Calculated properties

crystal & symmetry & case & functional & remark & result & expt. \\
\hline
MnCN$_2$ & R$\bar{3}$m, No. 166 & temperature: 300 & DFT-HSE06 & without scattering by spins & maximum directional lattice thermal conductivity κ$_{lat}$ at T = 300 K (BTE with HSE06 force constants) 9.86 W/(m K); κ$_L$,avg (300 K, isotopically pure, BTE, HSE06) 7.93 W/(m K); phonon thermal conductivity along a at 300 K from the BTE with HSE06 force constants 6.96 W/(m K); HSE06 phonon thermal conductivity in the b direction at 300 K from Boltzmann transport theory 6.96 W/(m K); component of the lattice thermal conductivity tensor along c at 300 K (DFT-HSE06, BTE) 9.86 W/(m K) & - \\
Zn$_2$Cd$_3$Ca & P6/mmm, No. 191 & element: Ca & a learned potential, harmonic, on a structure that the potential relaxed and DFT didn't & - & minimum optical mode frequency at Γ from a machine-learning force field (MLFF, imaginary modes negative) 28 cm⁻¹; ω$_{max}$(Γ) (MLIP, no LO-TO splitting) 197 cm⁻¹; phonon ω$_{min}$ over cell-doubling q (ML potential, < 0 if imaginary) -21 cm⁻¹; MLIP minimum phonon frequency ω$_{min}$ (negative if imaginary, otherwise 0) -21 cm⁻¹; highest phonon frequency from a machine-learned interatomic potential 223 cm⁻¹ & - \\
Al$_3$GaN$_4$ & I$\bar{4}$2m, No. 121 & - & DFT-HSE06 & - & theoretical bandgap energy 4.61 eV & Al0.75Ga0.25N (alloy, wurtzite, P63mc): band gap 5.25 eV (film, 300 K, deep-UV photoluminescence) \\
TiO$_2$ & P4$_2$/nmc, No. 137 & (113) slab & DFT-r2SCAN & perhaps lowered by a distortion & surface energy per unit area 0.88 J m-2 & TiO2 (rutile, P42/mnm): mean surface energy 2.2 J/m² (surface enthalpy) \\
GaAlB$_2$O$_6$ & P2/c, No. 13 & - & DFT-r2SCAN & - & E$_{form}$ -2.44 eV/atom & - \\
Al$_6$ZrY & P4/mmm, No. 123 & spin-orbit: if heavy & phonons alone in r2SCAN, at 300 K & - & ρ$_{ph}$(300 K) 11.17 μΩ·cm; electron mean free path λ at 300 K (r2SCAN, with any SOC correction) 13.9 nm & - \\
SnInAgSe$_4$ & I$\bar{4}$, No. 82 & bands: hse06, direction: fastest, kelvin: 300, field: 100, length: 50 & ensemble Monte Carlo (on r2SCAN's valleys corrected by HSE06) & - & average electron velocity over the first 50 nm at 100 kV/cm 3.21 10⁷ cm/s; electron mobility parallel to the electric field (Monte Carlo) 940 cm²/Vs & - \\
Ti$_5$Zn$_2$O$_{12}$ & R$\bar{3}$, No. 148 & - & r2SCANh & - & E$_{form}$ -2.97 eV/atom & - \\
anti-bixbyite Mg$_3$P$_2$ & - & - & DFT-r2SCAN & - & E$_{form}$ -0.82 eV/atom & formation enthalpy -464 kJ/mol, or -0.962 eV/atom (298 K) \\
orthorhombic TiCaO$_3$ & Pnma, No. 62 & - & DFT-r2SCAN & - & E$_{form}$ -3.46 eV/atom & formation enthalpy -1658.5 kJ/mol (perovskite, 298 K) \\
InLa$_4$O$_3$ & P6$_3$/mmc, No. 194 & - & DFT-r2SCAN & - & mean interband contribution to Im ε between 800 and 2500 nm 38.7; average C$_{abs}$/V of a small sphere in water (λ = 700–1350 nm) 6.7 μm² per μm³; average C$_{abs}$/V of a small sphere in water (λ = 400–700 nm) 39.6 μm² per μm³ & - \\
InSn & P63/mmc & - & DFT-r2SCAN & - & mean atomic volume 26.9 Å³/atom & - \\